Q: What does r²SCAN+rVV10 give for a random alloy of CuAlTe₀.₇₅S₁.₂₅ [I4̄2d, no. 122]?
A: The formation energy is -0.7 eV atom⁻¹.

Task: estimate the r2SCAN result for a random alloy of Mn₀.₅Co₀.₅Pt₃ [Pm3̄m, no. 221].
Answer: formation energy -0.3 eV atom⁻¹

Task: estimate the r²SCAN+U result for a random alloy of BiFe₀.₂₅Al₀.₇₅O₃ [R3c, no. 161].
Answer: formation energy -2.1 eV atom⁻¹

Q: What does r2SCAN give for a random alloy of Nb0.75Sc0.25B2 [P6/mmm]?
A: The formation energy is -0.9 eV atom⁻¹.

Task: estimate the r2SCAN result for Ag₂CuAsS₄ [I4̄, no. 82].
Answer: formation energy -0.2 eV atom⁻¹

In the lab, BaYCo2O5 (P4/mmm) shows a formation enthalpy of -2044 kJ/mol (with 5.018 oxygen atoms per formula unit, at 298 K, by solution calorimetry).
Task: estimate the r2SCAN result for BaYCo2O5 [Pmma].
Answer: formation energy -2.4 eV atom⁻¹

Task: estimate the r2SCAN result for SrMg2N2 [P-3m1].
Answer: formation energy -0.9 eV atom⁻¹

Task: estimate the r²SCAN+U result for Ti₄CO₅ [C2/m, no. 12].
Answer: formation energy -2.6 eV atom⁻¹

Task: estimate the r2SCAN result for a random alloy of Cu₂CdSn₀.₂₅Ge₀.₇₅Se₄ [I4̄2m, no. 121].
Answer: formation energy -0.4 eV atom⁻¹

Q: What does r²SCAN+rVV10 give for a random alloy of Hg₀.₇₅Mn₀.₂₅Se [F4̄3m, no. 216]?
A: The formation energy is -0.4 eV atom⁻¹.

Q: What does r2SCAN give for a random alloy of Al0.633Ru0.367As [F-43m]?
A: The formation energy is -0.2 eV atom⁻¹.

Task: estimate the r2SCAN result for CaRhO3 [Cmcm].
Answer: formation energy -1.9 eV atom⁻¹